monoclinic dipotassium trimolybdate (No. 15)
functional: LDA
energy of formation: -2.30 eV per atom

orthorhombic LuNiSi₃ (No. 65)
functional: AM05
longitudinal speed of sound: 6.16 km/s
transverse speed of sound: 3.66 km/s
Debye temperature: 485 K

CdSb (Pbca)
functional: PBEsol
lattice constant a: 6.440 Å
lattice constant b: 8.247 Å
lattice constant c: 8.547 Å
experiment: a = 6.47 Å (300 K, on the paper's own axes)

cubic GaMo₄S₈
functional: OFR2
volume: 17.7 Å³ per atom
experiment: volume 17.77 Å³/atom (diffraction)

A15 trichromium silicide
functional: rVV10
spin moment of Cr: 0.00 μB

orthorhombic CaZn₂ (No. 74)
functional: OFR2
energy of formation: -0.30 eV per atom
experiment: formation enthalpy -22.5 kcal/mol (298 K)

orthorhombic BaHgS₂ (No. 26)
functional: revPBE
lattice constant a: 4.320 Å
lattice constant b: 14.803 Å
lattice constant c: 7.535 Å
experiment: a = 4.217, b = 14.409, c = 7.335 Å (296 K, diffraction, on the paper's own axes)

beta-thorium disilicide
functional: optB86b-vdW
volume: 20.4 Å³ per atom
experiment: volume 19.35 Å³/atom (diffraction)

triclinic KSbSe₂ (No. 2)
functional: HSEsol
volume: 30.1 Å³ per atom
experiment: volume 30.48 Å³/atom (diffraction)

CdCl2-type manganese dichloride
functional: BEEF-vdW
theoretical least direct gap: 2.55 eV

Heusler Mn2VGa (Fm-3m)
functional: revPBE
energy of formation: -0.21 eV per atom

orthorhombic lithium ferrophosphate (No. 62)
functional: r2SCAN+D3
remark: D3 may have made this false
energy of formation: -2.26 eV per atom
experiment: formation enthalpy -1616 kJ/mol, or -2.393 eV/atom (high-temperature drop calorimetry)